Simulation summary

monoclinic Mn3Fe9NiPt2 intermetallic in Cm | PBEsol (remark: doubtful) | volumetric mass density: 10.73 g/cc | mean nearest-neighbour (NN) spacing: 2.407 Å | a-axis lattice constant: 4.440 Å | cell length b: 7.563 Å | cell parameter along the c axis: 10.46 Å | lattice parameter β (conventional cell): 100.5 deg
Co4Ga3Sn in R-3m | HSE06 | net magnetic moment μ: 0.47 μB per atom
orthorhombic scandium indium telluride (ScInTe3) in Cmc2_1 | rev-vdW-DF2 | average electron effective mass: 0.43 m0
cubic copper aluminum fluoride (CuAlF4) in P-43m, at p = 4 GPa | PBEsol | lowest optical-branch frequency at the BZ center (negative for an imaginary mode): 64.19 cm⁻¹ | birefringence (ne − no): 0.000
orthorhombic strontium nickel germanide (SrNiGe2) in Cmcm, -2.4% biaxial strain parallel to (010) | r²SCAN | a-axis lattice constant: 4.300 Å | cell length b: 17.53 Å | cell parameter along the c axis: 4.078 Å | volumetric mass density: 6.301 g/cc | mean nearest-neighbour (NN) spacing: 2.587 Å | smallest first-neighbour distance of germanium: 2.381 Å [lab value: SrNiGe2 (Cmcm): a = 4.429, b = 17.42, c = 4.2 Å (single crystal, single-crystal X-ray diffraction, on the paper's own axes)]
hexagonal CrAu3 intermetallic in P6_3/mmc, parallel (FM) spin order | PBEsol | a-axis lattice constant: 5.681 Å | cell parameter along the c axis: 4.709 Å | volumetric mass density: 16.22 g/cc | mean nearest-neighbour (NN) spacing: 2.819 Å
tetragonal yttrium niobium vanadium oxide (Y2NbVO8) in I-4m2, +0.5% biaxial strain parallel to (110) | HSE06 | computed min. direct gap: 5.015 eV | energy relative to the unstrained structure: 0.325 meV/atom | mean biaxial stress (tension positive): 0.910 GPa
Pt3Al in Pm-3m, -2% biaxial strain in the (111) plane | r²SCAN | a-axis lattice constant: 3.861 Å | volumetric mass density: 17.68 g/cc | mean nearest-neighbour (NN) spacing: 2.696 Å | smallest first-neighbour distance of platinum: 2.696 Å | longest Pt–X distance (X = first-shell neighbor): 2.763 Å | (111) out-of-plane strain: 1.632 % [lab value: unstrained Pt3Al (Cu3Au type, Pm-3m): a = 3.876 Å; unstrained Pt3Al (phase not stated): density 17.453 g/cm³ (X-ray)]
trigonal Ge2HgS2Te in P-3m1, at p = 1.5 GPa | optB86b-vdW | computed band gap: 0.00 eV
tetragonal calcium iron lead oxide (Ca2FePbO6) in I4/m | CHGNet 0.3.0 (machine-learned potential) (remark: not the ground state) | lowest optical-branch frequency at the BZ center (negative for an imaginary mode): -160.3 cm⁻¹
tetragonal copper manganese indium sulfide (CuMn2InS4) in I-42m | PBEsol | hole effective mass (harmonic mean over directions): 2.279 m0 | largest atomic spin magnetic moment: 3.832 μ_B
Sc5Ag4In in P4/mmm, +2.25% biaxial strain in the (001) plane | HSE06 | computed band gap: 0.00 eV
trigonal CoAu2NiIn intermetallic in P3m1 | PBEsol | formation energy: 0.27 eV/atom
monoclinic magnesium rhodium silicide (MgRhSi2) in P2_1/m | r²SCAN-L | density of states within about 0.2 eV of the Fermi energy: 0.335 states/eV per atom
tetragonal ordered Hg0.2Zn0.8S0.2Se0.8 in I-4m2 | PET-OMat-S (machine-learned potential) | average volume per atom: 24.2 A^3/atom
orthorhombic barium tin sulfide (Ba3SnS4) in Pmm2 | r²SCAN | average electron effective mass: 0.69 m0
trigonal ordered LiTaSe0.5Te1.5 in P3m1 | PET-OMat-S+D3(BJ) (machine-learned potential) | average volume per atom: 20.3 A^3/atom
monoclinic Al2Cl2SSe in Pm, uniaxial [010] strain of +2.4%, laterally clamped | MN12-SX | computed band gap: 4.67 eV
Si5Ge3Sn2 in Cm, +0.75% uniaxial strain along [001] | SevenNet-0 (machine-learned potential) | energy relative to the unstrained structure: 0.230 meV/atom | longitudinal stress in uniaxial tension (+) or compression (−): 0.418 GPa
orthorhombic Y2Ga3 intermetallic in Cmcm | HSE06 | average volume per atom: 22.3 A^3/atom
ZrSnS4 in Imm2, on the lattice of ZrSnSe4 | r²SCAN+rVV10 | mean nearest-neighbour (NN) spacing: 2.422 Å | mean first-shell distance at the S site: 2.612 Å
CoAsO4 in Pnc2 | rev-vdW-DF2 | lowest optical-branch frequency at the BZ center (negative for an imaginary mode): 208.2 cm⁻¹
graţianite (Bi2MnS4), FM state | r²SCAN | a-axis lattice constant: 12.71 Å | cell length b: 3.920 Å | cell parameter along the c axis: 14.89 Å | volumetric mass density: 5.940 g/cc | mean nearest-neighbour (NN) spacing: 2.592 Å | lattice parameter β (conventional cell): 115.0 deg
Ni3Ag2Cu2 in C2/m | r²SCAN (remark: doubtful) | average volume per atom: 12.7 A^3/atom